DFT results

WFeGa₂Ge₂ (P-4m2) by LDA → lattice parameter along the a axis 3.978 Å, unit cell dimension c 5.792 Å, calculated density 9.498 g/cm3, mean nearest-neighbour distance 2.495 Å, mean bond length at the W site for 12-fold coordination 2.667 Å
Rb₂PdAgF₆ (I4/mmm) by PBEsol → lattice parameter along the a axis 6.110 Å, unit cell dimension c 8.640 Å
MgSnO₂ (Pm) by r2SCAN+D3(BJ) → lattice parameter along the a axis 6.510 Å, cell parameter along the b axis 4.037 Å, unit cell dimension c 7.053 Å
In₂Al₃SbAs₄ (P1) by PBE → lattice parameter along the a axis 4.233 Å, cell parameter along the b axis 5.967 Å, unit cell dimension c 11.26 Å
TaNbCo4 (F-43m), Mo substituting for Ta, 1 in 4 by PBEsol → lattice parameter along the a axis 6.624 Å, average of the 16 shortest interatomic distances from the doping site 2.758 Å, atomic volume change ΔΩ/Ω0 -0.579 %
GaAl4As3Sb2 (Cm), Pb substituting for Al (next to 3 As and 1 Sb), 1 in 12 by r2SCAN → lattice parameter along the a axis 7.263 Å, cell parameter along the b axis 20.85 Å, unit cell dimension c 4.213 Å, average of the 4 shortest interatomic distances from the doping site 2.829 Å, atomic volume change ΔΩ/Ω0 2.689 %
SiGe (P3m1), P incorporated on the Si sublattice (P_Si), 1 in 18 by PBE → lattice parameter along the a axis 3.945 Å, unit cell dimension c 6.513 Å, average of the 4 shortest interatomic distances from the doping site 2.413 Å, atomic volume change ΔΩ/Ω0 0.044 %
potassium hexafluorobismuthate (Ia-3) by PBE → lattice parameter along the a axis 10.64 Å; vs lab value: a = 10.34 Å (diffraction)